{"compound": "Au3 Mg2 Sb1", "space_group": "P-3m1", "method": "HSE06", "electronic DOS in a window of about ±0.2 eV centered on the Fermi energy [states/eV per atom]": 0.234}
{"compound": "In2NAs", "space_group": "P3m1", "method": "r²SCAN+SOC", "electronic DOS in a window of about ±0.4 eV centered on the Fermi energy [states/eV per atom]": 0.114}
{"compound": "CdPtIn", "space_group": "F-43m", "method": "r2SCAN", "electronic DOS in a window of about ±0.4 eV centered on the Fermi energy [states/eV per atom]": 0.400, "highest zone-center phonon frequency of the computed cell [cm-1]": 158.1}
{"compound": "Ba2 Ge1 Zn1", "space_group": "Fm-3m", "system": "cell parameters taken from Ba2ZnSn", "method": "MS2", "electronic DOS in a window of about ±0.2 eV centered on the Fermi energy [states/eV per atom]": 0.118}
{"compound": "TaWN2", "space_group": "Cmc21", "method": "LDA", "volume per atom [Å^3/atom]": 10.2}
{"compound": "BeZnSe2", "space_group": "I-42d", "method": "HSE06", "volume per atom [Å^3/atom]": 19.8}
{"compound": "ordered CdAs1.25P0.75", "space_group": "P2", "method": "r2SCAN", "E_f [eV/atom]": -0.14}
{"compound": "Ba3 Si5", "space_group": "P-62m", "method": "r2SCAN", "electrical resistivity at 300 K [uOhm cm]": 120.6}
{"compound": "Cd1 Te3 Zn2", "space_group": "P31m", "method": "PBEsol", "wavenumber of the lowest-lying optical phonon at the Brillouin zone centre (negative if imaginary) [cm-1]": 34.33}
{"compound": "magnesium orthogermanate", "space_group": "Fddd", "method": "HSE06", "remark": "doubtful: it includes the strain energy of another functional's geometry", "total energy with respect to the Fd-3m structure [meV/atom]": 123.9}
{"compound": "O4 Sn1 W1", "space_group": "Pnna", "system": "+1% biaxial strain parallel to (001)", "method": "PET-OMat-S (machine-learned potential)", "remark": "without LO-TO splitting", "top zone-centre optical mode [cm-1]": 894, "lab value": "unstrained O4 Sn1 W1 (Pnna): highest zone-centre phonon = 778 cm⁻¹ (powder, micro-Raman spectroscopy)"}
{"compound": "bixbyite In2O3", "space_group": "Ia-3", "system": "-1.5% biaxial strain in the (111) plane", "method": "r2SCAN", "strain energy per atom [meV/atom]": 4.933, "mean biaxial stress (tension positive) [GPa]": -4.070}
{"compound": "Ge1 Ti2", "space_group": "I4/mmm", "method": "HISS", "calculated VBM–CBM gap [eV]": 0.00}
{"compound": "ordered In0.6Al0.4Sb0.4As0.6", "space_group": "R3m", "system": "+1% uniaxial deformation along [1-100]", "method": "vdW-DF-cx", "calculated VBM–CBM gap [eV]": 0.00}
{"compound": "In2Ga2SSe3", "space_group": "Pm", "method": "LDA", "calculated VBM–CBM gap [eV]": 0.48}
{"compound": "Ga3 Ge1 Ir4", "space_group": "P4/mmm", "system": "cell parameters taken from Co4Ga3Ge", "method": "r2SCAN", "remark": "without LO-TO splitting", "top zone-centre optical mode [cm-1]": 331}
{"compound": "caesium zirconium chloride", "space_group": "P-3m1", "system": "+1% uniaxial deformation along [1-100]", "method": "r2SCAN", "wavenumber of the lowest-lying optical phonon at the Brillouin zone centre (negative if imaginary) [cm-1]": 43.16}
{"compound": "ordered ZrTa0.5Nb2.5O6", "space_group": "P1", "method": "HSE06", "volume per atom [Å^3/atom]": 13.9}
{"compound": "Cd1 Cr1 F6 Ga1", "space_group": "P312", "method": "PBEsol", "bulk modulus B0 [GPa]": 36}
{"compound": "KSrPdAg", "space_group": "Amm2", "method": "r2SCAN", "λep": 0.137, "average distance an electron travels between collisions at room temperature [nm]": 23.57}
{"compound": "CuHg2GaSe4", "space_group": "I-4", "method": "PBEsol", "wavenumber of the lowest-lying optical phonon at the Brillouin zone centre (negative if imaginary) [cm-1]": 29.66}
{"compound": "Sr2B2S5", "space_group": "P1", "method": "r2SCAN", "mean electronic dielectric constant ε∞": 3.824, "polarization-averaged long-wavelength refractive index": 1.956}
{"compound": "Ag2 Ca1 Ge1 S4", "space_group": "I222", "system": "+1.5% uniaxial deformation along [100]", "method": "SevenNet-0 (machine-learned potential)", "remark": "without LO-TO splitting", "top zone-centre optical mode [cm-1]": 349}
{"compound": "CsAgHgSe2", "space_group": "I-4m2", "method": "PBEsol+D3(BJ)", "E_f [eV/atom]": -0.53}
{"compound": "As2 Lu1 O8 Sc1", "space_group": "I-4", "method": "PBEsol", "bulk modulus B0 [GPa]": 169}
{"compound": "Al1 Mo1 Ta1 Ti1", "space_group": "F-43m", "method": "LDA", "wavenumber of the lowest-lying optical phonon at the Brillouin zone centre (negative if imaginary) [cm-1]": 158.9}
{"compound": "Ni5 Pd1", "space_group": "Cmmm", "method": "LDA", "electronic DOS in a window of about ±0.2 eV centered on the Fermi energy [states/eV per atom]": 1.759, "spin polarization near the Fermi level [%]": -78.19, "largest local spin magnetic moment μ_spin [μ_B]": 0.653}
{"compound": "ordered ZnS0.2Se0.6Te0.2", "space_group": "Imm2", "method": "AM05", "remark": "doubtful: it includes the strain energy of another functional's geometry", "E_f [eV/atom]": -0.53}
{"compound": "Sr4PbTe3Se2", "space_group": "Cm", "method": "DSH", "calculated VBM–CBM gap [eV]": 2.55}
{"compound": "ordered In0.5Ga1.5S2Te", "space_group": "Cm", "method": "r2SCAN", "static k value": 8.5}
{"compound": "Ag1 La1 Y4", "space_group": "P4/mmm", "method": "optB86b-vdW", "calculated VBM–CBM gap [eV]": 0.00}
{"compound": "PtAuCuZn", "space_group": "Pmmm", "method": "PBEsol", "electrical resistivity at 300 K [uOhm cm]": 5.0}